DFT results

| Crystal | Symmetry | System | measured | Method | Remark | Result |
|---|---|---|---|---|---|---|
| SC16 GaAs | - | - | GaAs (F-43m): volume 22.59 Å³/atom (diffraction) | GFN1-xTB (tight binding) | - | cell volume per atom 22.1 Å3/atom |
| Ga$_2$Al$_3$PN$_4$ | No. 160 | - | - | HSE06 | - | computed band gap 0.00 eV |
| NbVO$_5$ | No. 40 | (001)-plane biaxial strain: +3.6% | - | r²SCAN | - | static dielectric constant ε$_0$ 12.3 |
| LiYPdGe | No. 216 | - | - | SevenNet-0 (machine-learned potential) | - | frequency of the lowest Γ-point optical mode (negative values denote imaginary frequencies) 111.7 cm^-1 |
| V$_2$Os | No. 164 | - | - | optB88-vdW | - | cell volume per atom 13.6 Å3/atom |
| Nb$_3$Mo$_3$CuAl | No. 25 | - | - | GGA-PBEsol | doubtful | EPC constant λ 1.300; electronic mean free path at T = 300 K 1.197 nm |
| PtNi$_2$Si$_3$ | No. 123 | - | - | GGA-PBEsol | - | frequency of the lowest Γ-point optical mode (negative values denote imaginary frequencies) 34.72 cm^-1 |
| Rb$_2$LaBiTe$_4$ | No. 10 | - | - | LDA | - | cell volume per atom 37.6 Å3/atom |
| Na$_6$AsPS$_8$ | No. 6 | - | - | rVV10 | doubtful | electron effective mass m* 0.63 m_0 |
| GaAl$_2$N$_3$ | No. 71 | -2.4% strain along the [010] axis, no transverse cell relaxation | GaAl2N3 (alloy, P63mc): band gap 4.87 eV (film, optical transmittance and reflectance) | GLLB-SC | - | computed lowest direct band-gap energy E$_{dir}$ 5.098 eV |
| Ta$_2$GaC | No. 166 | - | - | GGA-PBEsol | - | bulk elastic modulus 197 GPa |
| IrNi | P4/mmm | - | - | WC | - | density of states within about 0.2 eV of the Fermi energy 1.116 states/eV per atom; mean Fermi velocity ⟨v$_F$⟩ 4.029 10⁵ m/s |